First-principles data

Crystal, Space group, Case, Functional, Remark, Volume [Å3/atom], lab value
Hg6Se5Te, P-3m1, -, DFT-PBEsol, -, 23.6, -
orthorhombic InGa4P2As3, "Imm2, no. 44", -, DFT-PBEsol, -, 22.6, -
α-TeO2, -, "(001) biaxial strain, ε = +2%", PET-OMat-S (machine-learned potential), -, 16.3, unstrained TeO2 (P41212): volume = 14.70 Å³/atom (diffraction)
cubic Rh7Al, "Fm-3m, no. 225", "(001) biaxial strain, ε = -1.5%", DFT (r2SCAN), -, 13.5, -
trigonal TaNbW2Co8, "P3m1, no. 156", -1.5% uniaxial deformation along [1-100], DFT (r2SCAN), -, 11.9, -
monoclinic K2NbCl2Br4, "C2/m, no. 12", at 1 GPa, DFT (r2SCAN), -, 28.6, -
orthorhombic GaScB6N8, "Pmm2, no. 25", at 1 GPa, GFN1-xTB (tight binding), doubtful: it relaxed to a cell whose proportions differ from the given one's by over 8%, 8.4, -
cubic Ir3Ge, "Pm-3m, no. 221", -, MS2, -, 14.1, -
Pd2Si, P-62m, -2% biaxial strain in the (11-20) plane, PET-OMAD-S (machine-learned potential), -, 13.7, unstrained Pd2Si (P-62m): volume = 13.94 Å³/atom (diffraction)
cubic TaCo, "Pm-3m, no. 221", -, MS2, not the ground state, 14.3, -
trigonal In2TiCl6, "P-3m1, no. 164", -, rev-vdW-DF2, -, 25.7, -
tetragonal Ca2Ag4Zn3Ga, "P-4m2, no. 115", -, DFT-PBEsol, -, 19.7, -
tetragonal Ta3B2, "P4/mbm, no. 127", -, DFT (r2SCAN), -, 12.6, -
cubic Pt7Si, "Fm-3m, no. 225", -, DFT-PBEsol, -, 14.8, -
monoclinic C4H7I2NS2, "Cc, no. 9", +2.4% uniaxial deformation along [010], DFT-PBEsol, -, 15.5, "unstrained C4H7I2NS2 (Cc): volume = 15.58 Å³/atom (293 K, diffraction)"
GaAl3SbAs3, P3m1, -, DFT-PBEsol, -, 24.4, -
monoclinic CsBe2I5, "C2, no. 5", -, SCAN, -, 38.4, -
trigonal V2PdAuS4, "P312, no. 149", -, CHGNet 0.3.0 (machine-learned potential), -, 16.5, -
cubic SnAu, "Pm-3m, no. 221", -, DFT-PBEsol, -, 21.1, SnAu (P63/mmc): volume = 22.35 Å³/atom (diffraction)
monoclinic Be2Si2NAs3, "C2, no. 5", -, DFT-PBEsol, -, 15.5, -
orthorhombic Sc7Pd2Te2, "Imm2, no. 44", -, DFT-PBEsol, -, 21.8, -
tetragonal Ba2Pt3CuSn4, "P-4m2, no. 115", at 1 GPa, HSEsol, -, 23.0, -
trigonal Hg2SeTe, "P3m1, no. 156", -, DFT-PBEsol, -, 31.8, -
orthorhombic MnPt7, "Cmmm, no. 65", -, PET-OMat-S (machine-learned potential), -, 15.4, -
Cu2ZnBr2I2, P1, -, DFT (r2SCAN), -, 28.4, -
monoclinic In6Al3GaP10, "Pm, no. 6", -, hybrid DFT (HSE06), -, 23.5, -
Cr2FeGaN, P4/mmm, -, hybrid DFT (HSE06), doubtful, 13.3, -
Cu, -, -, DFT-PBEsol, -, 11.4, "volume = 11.49 Å³/atom (180 K, diffraction)"
TiMo2Se6, P3m1, -, r2SCAN+D3(BJ), -, 20.8, -
wurtzite BeTe, "P63mc, no. 186", -, DFT-PBEsol, -, 22.1, -
orthorhombic Ba3ZrTi2O9, "Amm2, no. 38", "(001) biaxial strain, ε = -1%", PET-OMat-S+D3(BJ) (machine-learned potential), -, 13.4, -
marcasite FeS2, "Pnnm, no. 58", -1.2% uniaxial deformation along [010], TPSS, -, 13.5, unstrained FeS2 (Pnnm): volume = 13.61 Å³/atom (diffraction)